Computed values

| Crystal | Space group | Case | Theory | Remark | Result | experimental value |
|---|---|---|---|---|---|---|
| ZnSc2Se4 | Fd-3m | - | r²SCAN+rVV10 | - | incompressibility 71 GPa | - |
| Cs5Rb10Cu15SbO4(AsO4)9 | Cm | - | hybrid DFT (HSE06) | - | computed energy band gap 3.2 eV | - |
| ordered In0.5Ga0.25Al0.25Sb | I-4, no. 82 | - | hybrid DFT (HSE06) | - | atomic volume 32 A^3/atom | - |
| Ba2WO3F4 | Cc | (110) surface | r²SCAN+rVV10 | - | surface formation energy 0.6 J/m^2 | - |
| SnSi2O5 | P21/c | - | DFT (r2SCAN) | - | formation energy from the elements -2.5 eV per atom | - |
| Mn2Fe8Hg3 | P-4m2 | - | DFT (r2SCAN) | - | atomic volume 15 A^3/atom | - |
| Ta2Bi2N | P-3m1, no. 164 | - | DFT (r2SCAN) | - | atomic volume 21 A^3/atom | - |
| titanium dioxide(B) | - | (001) face | DFT (r2SCAN) | - | E_vac − E_VBM 7.2 eV | TiO2 (P42/mnm): ionisation energy = 7.57 eV (single crystal, (001) face, UPS work function plus XPS valence-band edge) |
| ScTi2N2(011) surface | Immm, no. 71 | - | DFT (r2SCAN) | - | workfunction 3.7 eV | - |
| Y4O3I4 | Pmm2 | - | rev-vdW-DF2 | - | atomic volume 25 A^3/atom | - |
| Sr8ON4 | F-43m, no. 216 | - | r²SCAN+rVV10 | - | incompressibility 46 GPa | - |
| niobium phosphide | P6_3/mmc, no. 194 | - | DFT (r2SCAN) | - | atomic volume 16 A^3/atom | - |
| Tl2Ge2S3 | R-3m, no. 166 | - | vdW-DF3-opt2 | - | atomic volume 24 A^3/atom | - |
| Sc17Ti4Ta4C21 | P-1 | - | DFT (r2SCAN) | the magnetic order is undecided | net magnetic moment μ 0.0 Bohr magnetons per atom | - |
| HfSiO4 | I41/amd | (100) surface | DFT (r2SCAN) | - | H2 adsorption energy ΔE_ads in the molecular state from r2SCAN -0.16 eV | - |
| Hf2V6O19 | I4/m | - | hybrid DFT (HSE06) | - | computed energy band gap 3.0 eV | - |